Simulation summary

crystal, space group, case, theory, remark, result, measured
tetragonal RuRh₂Pt, I4̄m2, "(100)-oriented surface, 5.7 Å film", r2SCAN+SOC, -, workfunction 5.05 eV, -
AgBr, -, "(110) film, about 14 Å thick", revTPSS, -, ionisation energy 5.30 eV, -
cubic CeHg, Pm3̄m, -, SOGGA, -, volume 25.8 Å^3/atom, volume = 27.61 Å³/atom (diffraction)
tetragonal CdHgSe₂, I4̄2d, "Br_{Se} defect, 1 in 16", r2SCAN+SOC, doubtful: it includes the strain energy of another functional's geometry, substitution energy E_sub 0.07 eV, -
rhombohedral CrAuF₆, R3̄, "Mn_{Cr} defect, 1 in 4", TM, -, net spin magnetisation per cell 5 μB; maximum local spin moment 2.732 μB, -
monoclinic Si₅C, Cm, -, DFT (r2SCAN), -, unit-cell edge length a 11.76 Å; length of lattice vector b 3.581 Å; c 10.23 Å, -
CrB4, Pnnm, -, DFT (LDA), -, density of states N(E) averaged over approximately EF ± 0.4 eV 0.125 states/eV per atom, -
LaRhNiP2, P4/nmm, "(100) surface, 8.1 Å film", HISS, -, density of states N(E) averaged over approximately EF ± 0.2 eV 0.246 states/eV per atom, -
hexagonal AlB₂, P6/mmm, "P_{B} defect, 1 in 48", PET-MAD-S 1.6 (machine-learned potential), -, substitution energy E_sub 2.62 eV, -
trigonal Pt₃ZrTeSe₇, P3m1, "neutral Te_{Se} defect (site 6 of 7), 36-atom cell, from the pure elements", r2SCAN+D3(BJ), -, formation enthalpy 0.84 eV, -
rhombohedral SnAs, R3m, -, PBEsol+D3, -, density of states N(E) averaged over approximately EF ± 0.2 eV 0.076 states/eV per atom, -
orthorhombic Cd₂Zn₅HgS₂Te₆, Amm2, -, DFT-PBEsol, doubtful, harmonic mean of the directional hole effective masses 0.169 m₀, -
stannite Cu2HgGeS4, I-42m, "(100) surface, 13.6 Å film", DFT (r2SCAN), -, nearest-neighbor distance averaged over all atoms 2.310 Å; geometric slab thickness excluding atomic radii 13.61 Å; minimum distance between any two atoms 2.169 Å, -
HfNi4Al3, R-3m, "Pb substituting for Al (8-fold site), 1 in 12", r2SCAN+rVV10+SOC, -, substitution energy E_sub 2.75 eV, -
monoclinic Ag₂Te₂Se, C2/m, "(010)-oriented surface, 8.2 Å film", HISS, -, workfunction 5.45 eV, -
rhombohedral V₄Cr, R3̄m, "(101̄1)-oriented surface, 6.9 Å film", DFT-PBEsol, -, surface energy per unit area 3.16 J/m^2, -
Hf2As, P-62m, "(10-10) surface, 6.2 Å film", DFT (LDA), doubtful: it includes the strain energy of another functional's geometry, surface energy per unit area 1.78 J/m^2, -
orthorhombic YMn₂PN, Cmcm, "La_{Y} defect, 1 in 6", DFT-PBEsol, doubtful, unit-cell edge length a 3.602 Å; length of lattice vector b 10.36 Å; c 6.697 Å; mean distance between the dopant and its 4 nearest neighbours 2.577 Å; ΔV/V (per-atom volumes) 1.888 %, -
orthorhombic ScPtIn₂, Cmcm, -, DFT-PBEsol, -, density of states N(E) averaged over approximately EF ± 0.4 eV 0.445 states/eV per atom, -
tetragonal Ti₂CrAg, P4/mmm, -, DFT-PBEsol, -, density of states N(E) averaged over approximately EF ± 0.4 eV 0.933 states/eV per atom; Voigt–Reuss–Hill shear modulus 36.09 GPa; modulus of elasticity (Hill average) 99.79 GPa; C11 238.1 GPa; C12 93.81 GPa; C13 119.0 GPa, -
orthorhombic CoPd₂Ni, Cmmm, "Mn_{Ni} defect, 1 in 8", DFT-PBEsol, -, substitution energy E_sub -0.44 eV, -
rhombohedral SnGe₁₄Si, R3m, "neutral v_{Ge} defect (site 1 of 14), 48-atom cell, from the pure elements", DFT (r2SCAN), doubtful, formation enthalpy 2.87 eV, -
tetragonal MgMnSi, P4/nmm, -, BEEF-vdW, -, density of states N(E) averaged over approximately EF ± 0.2 eV 0.530 states/eV per atom; spin polarization near the Fermi level -13.02 %; maximum local spin moment 1.871 μB, -
tetragonal Ta₂Rh₂In, I4/mmm, "(101)-oriented surface, 9.3 Å film", DFT (LDA), -, theoretical band-gap energy 0.00 eV, -